Formula	Symmetry	Case	Functional	Remark	Result	measured
CdMnS2	P-3m1	-	SevenNet-l3i5 (machine-learned potential)	not the ground state; without LO-TO splitting	highest phonon wavenumber at q = 0 (without LO–TO splitting) 242 1/cm	-
Ba3HfZr2O9	P4/mmm	-	PBE	-	unit-cell parameter a 4.224 angstrom; c lattice constant 12.68 angstrom; theoretical density 6.732 g/cm³; mean distance to the closest neighbouring atom 2.283 angstrom	-
Hf2ZrTiN4	Cmmm	-	PBEsol	-	unit-cell parameter a 6.280 angstrom; lattice parameter b 8.884 angstrom; c lattice constant 3.147 angstrom; theoretical density 10.44 g/cm³; mean distance to the closest neighbouring atom 2.197 angstrom; shortest N–neighbor distance in the first coordination shell 2.170 angstrom	-
NbMo2N3	P63/mmc	-	PET-MAD-S 1.6 (machine-learned potential)	-	shear modulus (VRH average) 181.8 GPa; polycrystalline Young's modulus (Hill) 453.6 GPa; energy per atom referenced to the P-3m1 atomic arrangement -0.805 meV/atom; νH 0.247; vL (polycrystal) 7.845 km/s; S-wave velocity of the polycrystalline material 4.546 km/s	-
Ba2TiTaO6	P4/mmm	-	r2SCAN	-	magnetic moment 0.07 Bohr magnetons per atom	-
Ni4GeSi	P-6m2	at 6 GPa	PBE	-	unit-cell parameter a 3.936 angstrom; c lattice constant 4.985 angstrom; theoretical density 8.329 g/cm³; mean distance to the closest neighbouring atom 2.331 angstrom; shortest Ge–neighbor distance in the first coordination shell 2.272 angstrom; maximum first-shell Ge–neighbour separation r_max 2.602 angstrom	-
spinel silicon nitride	-	-	PBE+D3	-	calculated band gap 3.41 eV	band gap 4.8 eV (cubic spinel, powder, soft X-ray absorption and emission spectroscopy)
tantala	Cmmm	+1% biaxial strain in the (100) plane, other dimensions held	r²SCAN+rVV10	doubtful	me* 0.43 m_0	-
FeNiB2	P21/m	+0.8% uniaxial strain along [001]	PBEsol	-	maximum first-shell Fe–neighbour separation r_max 2.129 angstrom; mean lateral strain ε_lat -0.300 %	-
GaVS2Se2	P-4m2	-4.5% biaxial strain in the (001) plane	PBE+D3(BJ)	-	mean atomic volume 22.2 Å³ per atom	-
Hg2PbP2	Cmcm	-	PBE	doubtful	density of electronic states g(E) within roughly 0.2 eV on either side of the Fermi level 0.289 states/eV per atom	-
TaCu	P4/nmm	-	EAM (force field)	doubtful: it relaxed to a cell whose proportions differ from the given one's by over 8%	lowest zone-center optical phonon frequency (negative if imaginary) 112.1 1/cm	-
Zn2HfSnO6	R3	+1.6% biaxial strain in the (10-10) plane	HSE06@PBE	-	calculated band gap 4.15 eV	-
LaNdH6	R-3m	-3% uniaxial strain along [11-20], other dimensions held	PBE	-	magnetic moment 0.39 Bohr magnetons per atom	-
TaInSe2	P-6m2	-	r2SCAN	-	density of electronic states g(E) within roughly 0.2 eV on either side of the Fermi level 0.406 states/eV per atom; ⟨vF⟩ 4.615 10⁵ m/s	-
WMo3N4	C2/m	+1.5% biaxial strain in the (001) plane, other dimensions held	PBE	-	density of electronic states g(E) within roughly 0.2 eV on either side of the Fermi level 0.491 states/eV per atom; energy difference ΔE with respect to the unstrained lattice 12.15 meV/atom; half-trace of the in-plane stress tensor (compression negative) 12.33 GPa	-